DFT results

Formula & Space group & System & Method & Remark & Enthalpy of formation [eV per atom] & experiment \\
\hline
TlCuSe & P63/mmc & - & DFT-HSE06 & doubtful: it includes the strain energy of another functional's geometry & -0.4 & TlCuSe (P4/nmm): formation enthalpy -81.37 kJ/mol (298 K, EMF of cells with a Cu+ solid electrolyte) \\
MgHgPb2P4 & I-4 & - & DFT-PBEsol & - & 0.1 & - \\
MgAgZn$_{2}$Te$_{4}$ & Ama2 & - & PET-MAD-S 1.6 (machine-learned potential) & - & -0.5 & - \\
Tl$_{2}$O$_{2}$ClBr & Pmm2 & - & r2SCAN+D3(BJ) & - & -0.9 & - \\
Sr$_{2}$Bi$_{2}$O$_{7}$ & C2/m & - & WC & doubtful: it includes the strain energy of another functional's geometry & -1.6 & - \\
Pt$_{2}$SSe$_{3}$ & - & ultrathin sheet & DFT-r2SCAN & - & -0.4 & - \\
PrCuO$_{3}$ & R-3c & - & SevenNet-0 (machine-learned potential) & - & -2.0 & - \\
Cd$_{2}$Zn$_{3}$Se$_{3}$Te$_{2}$ & Cm & - & rSCAN & doubtful: it includes the strain energy of another functional's geometry & -0.7 & - \\